Computed values

According to PBE+U, LiNi2F6 (P4_2nm) has a theoretical gap between occupied and unoccupied bands at the sampled k-points (may overestimate the band gap, reported as 0 below 0.1 eV) of 1.79 eV.

According to GFN1-xTB (tight binding), Sn5Ge (Cm) (+2.4% (010) biaxial strain) has a strain-induced change in total energy of 7.451 meV per atom and a mean biaxial stress (tension positive) of 1.465 GPa.

According to RPBE, a freestanding sheet of Nb2SnMoS8 (+3.2% uniaxial strain along the shortest lattice vector) has an electronic density of states near the Fermi level (within about 0.2 eV) of 0.429 states/eV per atom.

According to PBEsol, InGa2B2As5 (I-4m2) (remark: without LO-TO splitting) has a top zone-centre optical mode of 580 1/cm.

According to RPBE, WMoSi4 (C2/m) (under uniaxial strain of -1% in the [100] direction) (remark: doubtful: the average over energy may be far from the value at the Fermi level itself, and can even change the other way) has an electronic density of states near the Fermi level (within about 0.2 eV) of 0.080 states/eV per atom.

At the PBE level, TiRu2IrO8 (Cmm2) (remark: doubtful: it includes the strain energy of another functional's geometry) shows an E_form of -1.40 eV per atom.

At the LDA level, TaWSe2Te2 (P3m1) shows an electronic density of states near the Fermi level (within about 0.2 eV) of 0.515 states/eV per atom.

According to r2SCAN, CsTlCl3 (Fm-3m) (+1% uniaxial strain along [111]) (remark: doubtful) has an electron effective mass of 0.30 m₀.

According to PBE, CaCdHg6S8 (P-42m) (remark: doubtful: the gap is so narrow that the bands may be inverted) has a reciprocal of the direction-averaged inverse hole effective mass of 0.128 m₀.

At the AM05 level, Ag3Sn (I4/mmm) (remark: doubtful) shows an electronic density of states near the Fermi level (within about 0.2 eV) of 0.244 states/eV per atom and an avg. Fermi velocity vF of 9.811 10⁵ m/s.

At the r2SCAN+rVV10 level, Ni4SiGe3 (Pm) (+1.2% shear deformation between [001] and [010]) shows an electronic density of states near the Fermi level (within about 0.2 eV) of 0.266 states/eV per atom.

According to MACE-MPA-0 (machine-learned potential), CrMnB8 (C2/m) (+1.5% (001) biaxial strain) has a strain-induced change in total energy of 5.709 meV per atom and a mean biaxial stress (tension positive) of 8.002 GPa.

According to PBE, cubic PbZrO3 (Pm-3m) has an E_form of -2.44 eV per atom.

According to GW (G₀W₀@PBE), wurtzite gallium(III) phosphide (+1.5% (11-20) biaxial strain) has a theoretical band gap of 1.97 eV. In the lab, GaP (P63mc) shows a band gap of 2.19 eV (nanostructure, film, 10 K, photoluminescence excitation).

At the EAM (force field) level, Cu3Au5 (I4/mmm) shows a polycrystalline shear modulus in the Voigt-Reuss-Hill approximation of 43.91 GPa, a Young's modulus (Voigt–Reuss–Hill average) of 123.2 GPa, an elastic tensor component C11 of 281.9 GPa, an elastic tensor component C12 of 146.2 GPa, an elastic tensor component C13 of 201.8 GPa and an elastic tensor component C33 of 259.2 GPa.

According to HSE06, BaBF4I (F-43m) has a theoretical band gap of 6.11 eV.

At the LDA level, Ga2TeSe (R3m) (-1.5% biaxial strain in the (0001) plane) (remark: without LO-TO splitting) shows a top zone-centre optical mode of 300 1/cm.

At the LDA level, Ba2Cu3O4Cl2 (I4/mmm) shows a lattice parameter along the a axis of 5.410 Å, a density of 5.005 g/cc, a mean nearest-neighbour (NN) spacing of 2.256 Å, a shortest O nearest-neighbour distance of 1.868 Å and a longest O–X distance (X = first-shell neighbor) of 1.913 Å. Measurements on it find a = 5.514, c = 13.824 Å (polycrystal, 298 K, XRD Rietveld refinement).

According to r2SCAN, L12 ScIr3 (Pm-3m) (on the lattice of ScPt3) (remark: without LO-TO splitting) has a top zone-centre optical mode of 236 1/cm.

According to PBE+SOC, a freestanding sheet of germanium diselenide has a theoretical band gap of 0.00 eV.

At the PBE+U level, SrCa3V2O9 (P-3m1) shows a largest atomic spin magnetic moment of 0.000 μB.

At the optB88-vdW level, MgSn3O4 (P4mm) shows a reciprocal of the direction-averaged inverse hole effective mass of 1.093 m₀.

At the PET-MAD-S 1.6 (machine-learned potential) level, Hf2Au (I4/mmm) (+0.75% (001) biaxial strain) shows a softest optical mode frequency at q = 0 (negative if unstable) of 84.92 1/cm.

According to PBE, a freestanding sheet of WSTe has a mean nearest-neighbour (NN) spacing of 2.538 Å, a distance between the outermost atomic planes of 3.393 Å, a lattice parameter along the a axis of 3.366 Å and an average nearest-neighbor distance at the 3-coordinate W site of 2.443 Å.

According to HSEsol, SrAl2SnO6 (Imm2) has a theoretical smallest valence-to-conduction band gap at the same k-point of 2.708 eV.

At the GW (G₀W₀@PBE) level, SiSSe (P3m1) shows a theoretical smallest valence-to-conduction band gap at the same k-point of 2.289 eV.

According to GW (G₀W₀@PBE), SiSn (P3m1) has a theoretical band gap of 0.58 eV.

At the PBE+D3(BJ) level, SrN2 (I4/mmm) shows a V/N of 15.1 Å3/atom.

According to GW (G₀W₀@PBE), B1 rubidium chloride has a theoretical band gap of 7.78 eV. In the lab, RbCl (Fm-3m) shows a band gap of 8.2 eV (NaCl type).

According to PBEsol, tricalcium tungstate (R-3) (P = 8 GPa) has a volume strain εV of -5.813 %.

At the LDA level, a sheet of GeS (remark: doubtful: it relaxed to a cell whose proportions differ from the given one's by over 8%) shows an EA of 3.51 eV.

According to PBE, MnFeAs (P-62m) (+1.5% (10-10) biaxial strain) has a magnetization M of 1.48 μB per atom.